Simulation summary

- Y2ScInN4 (Cm): PET-MAD-S 1.6 (machine-learned potential) volume per atom 13.4 Å³/atom
- AuCuCd2Pb2 (F222): GGA-PBE volume per atom 23.1 Å³/atom
- SnGe3 (P-4m2): GFN1-xTB (tight binding) volume per atom 26.1 Å³/atom
- ilmenite CdSnO$_{3}$: GGA-PBEsol volume per atom 13.4 Å³/atom
- α-quartz GeO2 (P3121): PBEsol+SOC volume per atom 13.6 Å³/atom [experiment: volume 13.54 Å³/atom (298 K, diffraction)]
- CrMoN$_{2}$ (P-3m1): PET-OMat-S (machine-learned potential) volume per atom 9.3 Å³/atom
- Pt4O4Se3S (P3m1): rVV10 volume per atom 15.6 Å³/atom
- CuAu-I-type GaAs$_{0.5}$Sb$_{0.5}$: r²SCAN volume per atom 25.7 Å³/atom
- CsSbO$_{3}$ (Pm-3m): MACE-MPA-0 (machine-learned potential) volume per atom 14.7 Å³/atom
- BaCaZrTiO$_{6}$ (F-43m): SevenNet-0 (machine-learned potential) volume per atom 13.6 Å³/atom
- HfGeSi$_{4}$N$_{8}$ (I-4): PET-OMat-S (machine-learned potential) volume per atom 11.0 Å³/atom
- W$_{2}$MoO$_{9}$ (P-3m1): PET-MAD-S 1.6 (machine-learned potential) volume per atom 13.6 Å³/atom
- CsNaF$_{3}$ (Pm-3m): GGA-PBE (remark: doubtful) volume per atom 19.2 Å³/atom
- LaYTaNbO8 (C2): GGA-PBE volume per atom 13.3 Å³/atom
- Hf$_{2}$ZrC$_{3}$ (P-3m1): PET-OMat-S (machine-learned potential) volume per atom 12.7 Å³/atom
- BaPbZrSnO$_{6}$ (F-43m): GGA-PBE volume per atom 14.6 Å³/atom
- MgHgO2 (C2): GGA-PBEsol volume per atom 14.4 Å³/atom
- Sc$_{2}$GaAlN$_{4}$ (Cm): SevenNet-l3i5 (machine-learned potential) volume per atom 10.5 Å³/atom
- LaScAs$_{2}$O$_{8}$ (I-4m2): GGA-PBEsol volume per atom 13.5 Å³/atom
- Hf$_{4}$Tl$_{2}$Sn (Cmmm): PET-OMat-S (machine-learned potential) volume per atom 22.5 Å³/atom
- Nb2O5 (Pbam): LDA volume per atom 16.6 Å³/atom [experiment: Nb2O5 (C2/c): volume 11.91 Å³/atom (diffraction)]
- Te$_{3}$Se$_{5}$ (Pm-3m): PET-OMAD-S (machine-learned potential) volume per atom 25.0 Å³/atom
- HfTiCSi (Pmc21): PET-MAD-S 1.6 (machine-learned potential) volume per atom 13.1 Å³/atom
- Hf3NiSi4 (Pm): r²SCAN volume per atom 16.1 Å³/atom